Calculated properties

In the lab, LaFeO3 (orthorhombic perovskite, Pnma) shows a saturation moment per atom of 0.0088 μB (single crystal, in a saturating field, weak ferromagnetic moment of canted antiferromagnet). lanthanum ferrite (space group R-3c) was studied in HSE06, where its magnetic moment equals 1.00 μB per atom.
Within TASK, TiCo3B2 (space group P6/mmm) is found to have an electronic DOS in a window of about ±0.2 eV centered on the Fermi energy of 0.441 states/eV per atom, a DOS spin polarization near EF of 19.19 % and a maximum spin magnetic moment on a single atom of 0.451 μ_B.
ditantalum boride (space group I4/mcm) (under biaxial strain of +1.5% in the (001) plane) was studied in LDA, where its electronic DOS in a window of about ±0.2 eV centered on the Fermi energy equals 0.486 states/eV per atom, its E_strained − E_unstrained equals 9.890 meV per atom and its mean in-plane normal stress in the tension-positive convention equals 7.620 GPa.
In the lab, Fe3Pt (Pm-3m) shows a volume of 14.49 Å³/atom (diffraction). Within r2SCAN, L12-ordered Fe3Pt is found to have a cell volume per atom of 13.1 Å³ per atom.
Ag4Cd2SiGeS8 (space group Pm) (under biaxial strain of +2% in the (001) plane) was studied in r2SCAN, where its cell volume per atom equals 22.9 Å³ per atom.
Ti2Sn (space group P63/mmc) (+2.4% biaxial strain in the (10-10) plane, other dimensions held) was studied in PBEsol, where its electronic DOS in a window of about ±0.2 eV centered on the Fermi energy equals 0.691 states/eV per atom, its E_strained − E_unstrained equals 17.43 meV per atom and its mean in-plane normal stress in the tension-positive convention equals 6.162 GPa.
Within PET-MAD-S 1.6 (machine-learned potential), ZrSnS2Se2 (space group Cm) is found to have a bulk elastic modulus of 40 GPa.
Within PBEsol, Ir4Au5Ni (space group P4/mmm) is found to have a ΔHf of 0.43 eV/atom.
Sc2RhCu (space group Fm-3m) was studied in WC, where its electronic DOS in a window of about ±0.2 eV centered on the Fermi energy equals 0.667 states/eV per atom and its avg. Fermi velocity vF equals 5.232 10⁵ m/s.
HfTiGe (space group P4/nmm) (on the lattice of HfTiSi) was studied in LAK, where its electronic DOS in a window of about ±0.2 eV centered on the Fermi energy equals 0.733 states/eV per atom.
Na2Zn2GeSn (space group P-6m2) was studied in PBEsol, where its bulk elastic modulus equals 34 GPa.
Ru2BiO6 (space group P-31m) (under biaxial strain of +1% in the (0001) plane) was studied in OFR2 (remark: doubtful: the average over energy may be far from the value at the Fermi level itself, and can even change the other way), where its electronic DOS in a window of about ±0.2 eV centered on the Fermi energy equals 0.783 states/eV per atom.
Within vdW-DF3-opt1, Y2C3N6 (space group C2/m) (remark: doubtful) is found to have a directionally averaged hole effective mass (harmonic mean) of 1.495 mₑ.
CsKTeSe (space group P3m1) was studied in PET-OMat-S (machine-learned potential), where its bulk elastic modulus equals 12 GPa.
MnCuNi2Al4 (space group P4/mmm) was studied in MACE-MPA-0 (machine-learned potential), where its bulk elastic modulus equals 124 GPa.
TiAgCu2 (space group Pmm2) (with the lattice vectors of CoAgCu2) was studied in HSE03, where its calculated E_gap equals 0.00 eV.